DFT results

cubic germanium(II) telluride [Fm-3m, #225] by LDA (remark: doubtful: the gap is so narrow that the bands may be crossed or inverted) → calculated direct gap E_g,dir 0.098 eV
MgGeN2 (magnesium germanium nitride) [P3m1, #156], -1% uniaxial strain parallel to [0001] by AM05 → calculated direct gap E_g,dir 0.278 eV; vs experiment: MgGeN2 (Pna21): band gap 4.28 eV (film, optical transmittance)
YCuOTe [P4/nmm, #129] by B1WC → calculated direct gap E_g,dir 2.699 eV
ZnTe [P6422], +0.75% uniaxial strain along [0001] by DD-RSH-CAM → calculated direct gap E_g,dir 1.383 eV; vs experiment: unstrained ZnTe (F-43m): band gap 2.3 eV (300 K)
Bi2SO6 [Ccce] by DD-RSH-CAM+SOC → calculated direct gap E_g,dir 3.928 eV
In3PAsBi [Imm2, #44], fixed In3PAsSb cell by r²SCAN50 → calculated direct gap E_g,dir 1.840 eV
LuBrI2 [P21/m, #11], +1.5% equibiaxial strain in (010) by PBEsol+D3 → calculated direct gap E_g,dir 2.454 eV
ScInW2N6 [Pm, #6], -3% equibiaxial strain in (100) by HSE06 → calculated direct gap E_g,dir 2.577 eV, strain-induced change in total energy 18.71 meV atom⁻¹, average in-plane stress (σ_xx + σ_yy)/2 (tensile > 0) -7.064 GPa
MgPb5ZnTe7 [R3m, #160] by PBEsol+D3 → calculated direct gap E_g,dir 0.985 eV
Ba3CaSe4 [P4/mmm], -4.5% uniaxial strain along [110] by r²SCAN+D3(BJ)-ATM → calculated direct gap E_g,dir 2.071 eV
GePtS3Se [C2/m, #12] by TASK → calculated direct gap E_g,dir 1.505 eV
rhombohedral BaTiO3 [R3m], +0.75% uniaxial strain along [11-20] by Hartree-Fock → calculated direct gap E_g,dir 12.99 eV; vs experiment: unstrained BaTiO3 (tetragonal, P4mm): smallest direct gap 3.05 eV (single crystal, 298 K, from k^2 extrapolation, optical absorption edge)
RbInO2 [R-3m], -1.5% uniaxial strain along [0001] by PBEsol → calculated direct gap E_g,dir 2.373 eV
TlRbBi2S4 [C2], on the lattice of CsRbBi2S4 by HSE06 → calculated direct gap E_g,dir 2.255 eV
SrTe (strontium monotelluride) [P63/mmc, #194], +1.2% uniaxial strain parallel to [11-20] by r2SCAN → calculated direct gap E_g,dir 2.503 eV; vs experiment: unstrained SrTe (Fm-3m): smallest direct gap 3.6 eV (optical spectroscopy)
BiSb3P4S4 [P1, #1] by rVV10 → calculated direct gap E_g,dir 0.858 eV
alpha-copper(I) gallium oxide, at a pressure of 5 GPa by r2SCAN → calculated direct gap E_g,dir 2.345 eV; vs experiment: CuGaO2 (Pna21) at ambient pressure: band gap 1.47 eV (powder, diffuse reflectance absorption edge)
Pb6HgSe3Te4 [R3m, #160] by HSE06 → calculated direct gap E_g,dir 1.176 eV, reciprocal of the direction-averaged inverse hole effective mass 0.237 m_e
LaBi2O4Br [P4/mmm, #123] by LDA → calculated direct gap E_g,dir 1.693 eV
PbSe2 [I4/mcm] by r2SCAN (remark: doubtful: the gap is so narrow that the bands may be crossed or inverted) → calculated direct gap E_g,dir 0.492 eV
CdInAlO4 [Imma, #74] by HSE06 → calculated direct gap E_g,dir 3.063 eV
ordered Mg0.5Zn0.5Se [R3m, #160], (0001) in-plane biaxial strain of -3.6%, no out-of-plane cell relaxation by PBEsol+U → calculated direct gap E_g,dir 2.069 eV
Li6AsO5I [F-43m] by HSE06 → calculated direct gap E_g,dir 5.422 eV, reciprocal of the direction-averaged inverse hole effective mass 2.544 m_e
CdPb2S3 [Immm, #71], (001) in-plane biaxial strain of +1.6%, no out-of-plane cell relaxation by DD-RSH-CAM → calculated direct gap E_g,dir 1.765 eV